DFT results

According to HSE06, CuZnTiO4 (space group P4122) has a volume of 10.8 Å³/atom.
According to HSEsol, Cd8Mg8NP31Sn16 (space group P1) has a magnetic moment per atom of 0.00 Bohr magnetons per atom.
Experiment gives CoO (Fm-3m) a formation enthalpy of -239.3 kJ/mol, or -1.24 eV/atom (cubic, 298 K). At the HSE06 level, rocksalt cobalt(II) oxide (space group Fm-3m) shows a formation energy from the elements of -1.46 eV/atom.
According to r2SCAN, I3La5O18Sr2Th5 (space group Cmcm) has a shear modulus of 27 GPa and a Young's modulus of 69 GPa.
According to r2SCAN, MgIrSn (space group Fddd) has a formation energy from the elements of -0.36 eV/atom.
According to HSE06, C3La2O9 (space group R-3c) has a calculated min. direct gap of 6.24 eV and a ρ_calc of 2.93 g/cm^3.
At the r2SCAN level, BMg2Pd6 (space group P-3m1) shows a magnetic moment per atom of 0.00 Bohr magnetons per atom.
According to r²SCAN+U, Mg4O48P15SiV4 (space group P1) has a shear modulus of 46 GPa and a Young's modulus of 113 GPa.
According to r2SCAN, Ba2O6PbU (space group P21/c) has a volume of 17.7 Å³/atom.
According to r2SCAN, Al2O8PV (space group C2) has a magnetic moment per atom of 0.00 Bohr magnetons per atom.
At the r²SCAN+D4 level, Ra2PO2N2H (space group Pnma) shows a B0 of 74 GPa.
At the HSE06 level, BaSc2Te4 (space group P2/m) shows a calculated min. direct gap of 0.94 eV.
According to r2SCAN, LiHgAl3Si3O12 (space group P-3) has a formation energy from the elements of -2.78 eV/atom.
At the r2SCAN level, Au3Ca2CuSi4Y2 (space group P-3m1) shows a shear modulus of 46 GPa and a Young's modulus of 116 GPa.
At the r2SCAN level, B3GeO7Rb (space group Pna21) shows a ρ_calc of 3.23 g/cm^3, a decomposition energy (negative if stable) of -2 meV/atom and an atomisation energy per atom of 5.99 eV/atom.
According to r2SCAN, an Ag2CuO4P(112) slab (space group P1) has a surface energy of 0.49 J/m2.
Experiment gives CsK2Sb (Fm-3m) an ionisation energy of 2.1 eV (film). Experiment gives CsK2Sb (cubic, Fm-3m) an electron affinity of 1.1 eV (p-type). At the HSE06, as a correction to r²SCAN+rVV10 level, the (110) surface of CsK2Sb (space group Fm-3m) shows an ionization energy (HSE06) of 3.10 eV and a HSE06 electron affinity of 1.07 eV.
At the r2SCAN level, IrRhSi2 (space group P21/m) shows a magnetic moment per atom of 0.00 Bohr magnetons per atom.
According to r2SCAN, TiSi6(BH4)4F24 (space group C2) has a magnetic moment per atom of 0.00 Bohr magnetons per atom.
At the HSE06 level, Cs2O3Pb2 (space group I213) shows a calculated energy gap of 2.46 eV.
According to r²SCAN+rVV10, BC5Cs5 (space group C2221) has a volume of 45.0 Å³/atom.
According to DD-r²SCANH with spin-orbit coupling, Cd3P8Zn (space group P21) has a calculated energy gap of 2.09 eV.
According to HSE06+D3, Hg2SO3F4 (space group P21/c) has a calculated min. direct gap of 3.19 eV, a calculated fundamental gap including spin–orbit effects of 3.13 eV, a ρ_calc of 6.66 g/cm^3 and a decomposition energy (negative if stable) of 20 meV/atom.
According to HSE06, Ba6Bi3RbSrTe3 (space group R3) has a calculated min. direct gap of 1.66 eV and a calculated fundamental gap including spin–orbit effects of 1.19 eV.
According to r2SCAN, a C2GaV5(011) slab (space group Immm) has a work function φ of 3.94 eV.
At the r2SCAN level, MnNi (space group Imma) shows a vF (rms) of 2.95 10⁵ m/s, a plasma frequency ωp along a of 3.17 eV, a plasma energy along the b direction of 3.00 eV and an ωp,c of 1.27 eV.
At the r²SCAN+rVV10 level, Ba2Cu2Mn (space group P3m1) (remark: the magnetic order is undecided) shows a maximum magnetic moment on an individual atom of 3.92 μB, a magnetization of 0.33 T, an absolute value of the spin polarization at EF of 51 % and an energy advantage of parallel spin alignment over the best alternative arrangement of 0.5 meV per magnetic atom.
According to r2SCAN, an AlCCuFe6(211) slab (space group F-43m) has a surface energy of 2.21 J/m2.
At the r2SCAN level, a neutral C vacancy in PaTaC2 (space group Pnma) (C-rich) shows a ΔEf of 1.76 eV.
At the r²SCAN+rVV10 level, CaInPTe (space group P63mc) shows a volume of 28.4 Å³/atom.
At the r²SCAN+rVV10 level, BaBiPt (space group F-43m) (remark: the magnetic order is undecided) shows a magnetic moment per atom of 0.16 Bohr magnetons per atom.
At the r2SCAN level, GeIn2MgN4 (space group I-42m) shows a ρ_calc of 5.84 g/cm^3, a decomposition energy (negative if stable) of 40 meV/atom and an atomisation energy per atom of 4.06 eV/atom.